DFT results

Compound & Symmetry & System & Method & Remark & Result & measured \\
\hline
SbBN$_{2}$ & P$\bar{3}$m1 & C atom occupying a N lattice site (next to 3 Sb), site fraction 1/16 & rev-vdW-DF2 & doubtful & net spin moment of the cell 0.360 μB; largest spin moment on one atom 0.135 μB & - \\
MgTiSnO$_{5}$ & Cmc2$_{1}$ & - & SevenNet-l3i5 (machine-learned potential) & - & formation energy -2.41 eV/atom & - \\
ordered Na$_{2}$Se$_{0.5}$S$_{2.5}$ & Cm & - & PET-OMat-S+D3(BJ) (machine-learned potential) & - & volume 20.6 Å³/atom & - \\
ordered Ga$_{0.2}$Al$_{0.8}$As(100) surface & Imm2 & thickness t = 6.0 Å & DFT-PBEsol & - & mean distance to the nearest neighbour 2.450 Å; distance between the film's outermost nuclei 4.516 Å; shortest distance between two atoms 2.434 Å & - \\
YNiAl & P$\bar{6}$2m & - & DFT-PBE & - & volume 18.3 Å³/atom & - \\
In$_{5}$GaN$_{6}$(10$\bar{1}$0) surface & P31m & thickness t = 5.2 Å & DFT (r2SCAN) & - & mean distance to the nearest neighbour 2.035 Å; distance between the film's outermost nuclei 3.655 Å; shortest distance between two atoms 1.966 Å & - \\
wurtzite InN & P63mc & - & B3LYP & - & calculated smallest direct gap 0.923 eV & band gap 0.7 eV (photoluminescence) \\
ordered Sn$_{0.3}$Ge$_{0.3}$Si$_{0.4}$ & Cm & neutral Sn monovacancy (next to 4 Ge), 30-atom host supercell & DFT-PBEsol & - & mean outward shift of the defect site's first shell of neighbours -0.652 Å; largest shift of a host atom 0.812 Å & - \\
GeSiO4 & C2221 & (110) surface, 10.2 Å film & DFT-PBE & doubtful: a label or description may not fit the structure that was computed & surface energy 0.99 J/m2 & - \\
TiTaSi2 & Immm & neutral Ta vacancy, under +1% of biaxial strain in the (010) plane (on the ordered crystal's own axes), 32-atom cell, from the pure elements & MACE-MPA-0 (machine-learned potential) & - & formation energy 1.17 eV & - \\
Fe3Pt & - & (111) film, about 9 Å thick & DFT (r2SCAN) & - & density of states within about 0.2 eV of the Fermi level 1.164 states/eV per atom; spin polarisation near the Fermi level -64.27 %; largest spin moment on one atom 3.170 μB & - \\
rhombohedral Sb$_{2}$Se$_{3}$ & R$\bar{3}$m & sheet, 1L & DFT (LDA) & - & calculated band gap 0.51 eV & bulk Sb2Se3 (Pnma): band gap 1.18 eV (298 K) \\
ScInGaN$_{3}$(11$\bar{2}$0) surface & P3m1 & thickness t = 4.8 Å & RPBE & - & work function 4.16 eV & - \\
In2PAs & Cm & - & DFT-PBE & - & volume 28.0 Å³/atom & - \\
BiSbSe$_{3}$ & R3m & Ge atom occupying a Sb lattice site, site fraction 1/7 & DFT (LDA) & doubtful & net spin moment of the cell 0.029 μB; largest spin moment on one atom 0.002 μB & - \\
Pt & R-3m & neutral Pt vacancy, under +2.4% of biaxial strain in the (111) plane, 27-atom cell & DFT (LDA) & - & mean outward shift of the defect site's first shell of neighbours -0.061 Å; largest shift of a host atom 0.066 Å & - \\
W$_{2}$MoCrN$_{4}$ & P$\bar{3}$m1 & neutral W monovacancy, 32-atom host supercell & DFT (r2SCAN) & doubtful & mean outward shift of the defect site's first shell of neighbours 0.059 Å; largest shift of a host atom 0.362 Å & - \\
ordered Hf$_{0.5}$Zr$_{0.5}$SiSe$_{0.75}$S$_{0.25}$ & I4mm & - & DFT-PBE & - & volume 18.5 Å³/atom & - \\
ZrTaMoWSi8 & P2 & - & DFT (r2SCAN) & - & volume 14.5 Å³/atom & - \\
AgAu$_{2}$In & F222 & - & PET-OMat-S (machine-learned potential) & - & energy of mixing from Au3In and Ag3In in the I4/mmm structure -40.01 meV/atom & - \\
Al$_{2}$Cu & P$\bar{3}$m1 & Co atom occupying a Cu lattice site, site fraction 1/9 & DFT (r2SCAN) & - & substitution energy -0.16 eV & - \\
ordered Sc$_{0.75}$Al$_{0.25}$N & I4/mmm & Si atom occupying an Al lattice site, site fraction 1/4 & PET-MAD-S 1.6 (machine-learned potential) & - & substitution energy 1.66 eV & - \\
ordered Ba$_{0.75}$Sr$_{0.25}$F$_{2}$ & Pm$\bar{3}$m & - & DFT-PBEsol & - & mean electronic relative permittivity 2.389; long-wavelength refractive index (mean over directions) 1.546; birefringence (extraordinary less ordinary index) 0.000 & - \\
MoS$_{2}$ & - & Cl atom occupying a S lattice site in a sheet, 12.5% Cl-doped & DFT (LDA) & doubtful & net spin moment of the cell 0.440 μB; largest spin moment on one atom 0.098 μB & - \\
ordered PbSe$_{0.5}$Te$_{0.5}$ & P$\bar{1}$ & neutral Pb-on-Se antisite, 32-atom host supercell & DFT (r2SCAN) & doubtful: the moment doesn't fit the electron count, so bands are partly filled on this k-mesh & net spin moment of the cell 0.834 μB; largest spin moment on one atom 0.147 μB & - \\
CsLaS$_{2}$ & R$\bar{3}$m & neutral S monovacancy, +2% biaxial epitaxial strain on (0001) (ordered-phase indexing), 28-atom simulation cell & B3LYP & - & calculated widest gap near the Fermi level 3.321 eV; calculated gap between filled and empty levels 0.608 eV; net spin moment of the cell 0.000 μB; largest spin moment on one atom 0.000 μB & - \\
Li$_{2}$CuS$_{2}$ & P$\bar{4}$m2 & neutral Li monovacancy (site 1 of 2), -1.5% biaxial strain in the (001) plane of the ordered structure, 30-atom supercell, referenced to the pure elements & SevenNet-l3i5 (machine-learned potential) & - & formation energy 2.90 eV & - \\
ordered AlSb$_{0.5}$As$_{0.5}$ & P$\bar{4}$m2 & - & DFT-PBE & - & lattice constant a 4.229 Å; lattice constant c 5.990 Å & - \\
ordered SnSi$_{1.5}$Ge$_{0.5}$N$_{4}$ & Pm & - & HSE06@PBE & - & calculated widest gap near the Fermi level 3.398 eV; calculated gap between filled and empty levels 3.398 eV & - \\
B2AsSb & P3m1 & (11-20) surface, 7.1 Å film & PBEsol+D3(BJ) & - & ionization energy 5.00 eV & - \\
SnBiSbTe4 & R3m & sheet, 1 layer & HSE06@PBE & - & calculated smallest direct gap 1.074 eV & - \\
ordered GaP$_{0.2}$As$_{0.8}$ & I$\bar{4}$ & - & DFT-PBE & - & lattice constant a 9.005 Å; lattice constant c 5.698 Å & - \\